First-principles data

When tetragonal PTO (No. 99) (under 5 GPa) is calculated with DFT (PBEsol), the unit-cell parameter a is 3.872 Å, the lattice parameter c is 3.979 Å, the calculated density is 8.436 g/cm³, the mean distance to the closest neighbouring atom is 2.014 Å, the shortest Pb–neighbor distance in the first coordination shell is 2.550 Å and the distance from lead to the furthest atom in its first coordination sphere is 2.752 Å. As measured, PbTiO3 (P4mm) at ambient pressure has a density of 7.72 g/cm³ (ceramic). As measured, PbTiO3 (tetragonal perovskite, P4mm) at ambient pressure has a = 3.899, c = 4.153 Å.
We ran PET-OMat-S (machine-learned potential) on magnesium germanium nitride (MgGeN2) (No. 166) and found that its volume per atom is 9.7 Å3/atom.
We ran DFT (PBE) on cubic BaF2 (Fm-3m) and found that its volume per atom is 20.9 Å3/atom. When BaF2 (Fm-3m) is measured, the volume is 19.86 Å³/atom (diffraction).
We ran DFT (PBEsol) on KInSe2 (No. 140) and found that its bulk elastic modulus is 23 GPa.
We ran PET-OMAD-S (machine-learned potential) on OsC2 (No. 59) and found that its volume per atom is 11.2 Å3/atom.
We ran LDA (VWN) on zinc-blende ZnS and found that its computed direct band gap is 1.994 eV. When it is measured, the band gap is 3.6 eV (sphalerite, at Γ).
We ran PET-OMAD-S (machine-learned potential) on Ba2NBr (No. 12) and found that its bulk elastic modulus is 38 GPa.
We ran DFT (PBEsol) on rock-salt SrSe (Fm-3m) (at 2 GPa) and found that its orientation-averaged phonon thermal conductivity at room temperature is 19.54 W m⁻¹ K⁻¹ and its κl,avg (300 K, no isotope scattering) is 20.96 W m⁻¹ K⁻¹.
We ran DFT (PBEsol) on WGeSi (No. 129) and found that its electron-phonon resistivity at 300 K is 16.3 μΩ cm.
When Rb6TeSe2 (No. 71) is calculated with DFT (PBEsol), the conduction-band effective mass is 0.30 m_0.
We ran DFT (PBEsol) on Ba2PdO3 (Immm) and found that its lowest zone-centre optic mode frequency (negative when imaginary) is -82.93 1/cm.
When xenotime yttrium orthophosphate is calculated with HSE06@PBE, the computed direct band gap is 8.088 eV. When YPO4 (I41/amd) is measured, the optical gap is 8.55 eV (powder, 7 K, exciton peak in VUV luminescence excitation spectrum).
We ran PET-OMAD-S (machine-learned potential) on niobium monoxide (NbO) (No. 221) (under 6 GPa) and found that its volume per atom is 12.0 Å3/atom. Experimentally, NbO (Pm-3m) at ambient pressure has a volume of 12.44 Å³/atom (diffraction).
When HfSiC2 (No. 160) is calculated with rev-vdW-DF2 (remark: doubtful), the directional harmonic mean hole mass ⟨1/mh*⟩⁻¹ is 1.286 m_0.
When cesium silver antimony bromide double perovskite (No. 225) is calculated with DFT (r2SCAN), the computed direct band gap is 2.211 eV.
When cubic strontium fluoride (No. 225) is calculated with DFT (PBEsol), the Voigt-Reuss-Hill Poisson ratio ν_VRH is 0.296, the polycrystalline longitudinal sound velocity is 5.236 km/s, the polycrystalline transverse sound velocity is 2.816 km/s and the θD^el is 371.6 K. In the lab, SrF2 (Fm-3m) shows a Poisson's ratio of 0.29, a longitudinal speed of sound of 5.435 km/s (fluorite), a transverse speed of sound of 2.856 km/s (fluorite, 295 K, Hill average of single-crystal constants, ultrasonic pulse) and a Debye temperature of 382 K (fluorite, low-temperature limit).